| formula | symmetry | system | method | remark | calculated VBM–CBM gap [eV] | observed |
|---|---|---|---|---|---|---|
| tetragonal SrHfO₃ | I4/mcm | - | TASK | - | 5.48 | SrHfO3 (cubic perovskite, Pm-3m): band gap = 6.1 eV |
| InAl₃Sb₄ | P-43m | - | DD-RSH-CAM with spin-orbit coupling | - | 1.32 | - |
| K₂Th₂S₅ | Cmce | - | HSE06 | - | 2.00 | - |
| BaTmCo₄O₇ | P1 | - | r2SCAN+U+rVV10 | 4f levels left out | 0.86 | - |
| Er₃GaS₆ | Cmc2₁ | - | HSE06 | 4f levels left out | 3.05 | band gap = 3.08 eV (powder, optical absorption edge) |
| Ti₅Ge₃ | P6₃/mcm | - | r²SCAN | - | 0.00 | band gap = 0 eV (metallic, no gap) |
| Ca₂HfO₄ | P4₂/ncm | - | HSE06 | - | 5.37 | - |
| BaMg₂F₆ | P4/mmm | - | DD-r2SCANH with spin-orbit coupling | - | 13.21 | - |
| berlinite (AlPO₄) | P3₁21 | - | HSE06 | - | 7.73 | AlPO4 (phase not stated): optical gap = 8.1 eV |
| NaCrSe2 | R-3m | - | HSE06 | - | 1.43 | - |
| AgAuO₂ | P2₁/c | - | an optimally tuned hybrid with spin-orbit coupling | - | 2.58 | - |
| SrCuSF | P4/nmm | - | r2SCAN+rVV10 | - | 2.09 | band gap = 3.1 eV |
| wurtzite MgSe | P6₃mc | start: r²SCAN | GW (G0W0@r2SCAN) | - | 4.61 | MgSe (zincblende, F-43m): band gap = 4.0 eV |
| Bi₄MgTe₇ | P-3m1 | - | HSE06 | - | 0.98 | - |
| NaSbTe₂ | R-3m | - | HSE06+D3 | - | 1.20 | NaSbTe2 (alloy, Fm-3m): band gap = 0.47 eV |
| In₂GeTe | I-42d | start: r²SCAN | GW (G0W0@r2SCAN) | - | 0.44 | - |
| Ag₂HgGeSeS₃ | Pmn2₁ | - | r²SCAN | - | 0.43 | - |
| Cs₂Ce₂Se₅ | Cmce | - | HSE06 | - | 1.15 | - |
| LaPaS₄ | R-3m | - | r²SCAN | - | 1.86 | - |
| cubic Na₃SbSe₄ | I-43m | - | HSEsol | - | 1.99 | - |
| perovskite BaZrS₃ | - | - | HSE06 | - | 1.80 | band gap = 1.88 eV (powder, diffuse reflectance) |
| PrHfSbO₆ | P312 | - | HSE06 | 4f levels left out | 5.18 | - |
| wurtzite-stannite Cu₂ZnGeS₄ | - | - | DD-r2SCANH with spin-orbit coupling | - | 1.83 | band gap = 2.25 eV (wurtz-stannite, direct) |
| Cu2SiSe3 | Cc | - | HSEsol | - | 1.52 | - |
| P | P-1 | - | HSE06+D3 | - | 3.21 | band gap = 1.9 eV (fibrous red phosphorus) |
| MgHgS₂ | P-4m2 | - | HSE06 | - | 2.12 | - |
| Ba₃Mo₂O₈ | C2 | - | r2SCAN+U | - | 1.55 | - |
| MgSnO₃ | R3c | - | HSE06 | - | 4.20 | MgSnO3 (phase not stated): optical gap = 3.38 eV (film, direct allowed, spray-deposited from 1:1 Mg:Sn solution, annealed at 500 C, Tauc plot) |
| Ag2S3 | Fdd2 | - | HSE06 | - | 1.96 | - |
| BaGa2SiSe6 | P1 | - | r2SCANh | - | 3.25 | BaGa2SiSe6 (trigonal, R3): band gap = 2.88 eV |
| InS | P63/mmc | - | HSE06 | - | 1.46 | InS (orthorhombic, Pnnm): band gap = 1.9 eV |
| ScCrOSe₂ | Pnma | - | HSE06 | - | 1.41 | - |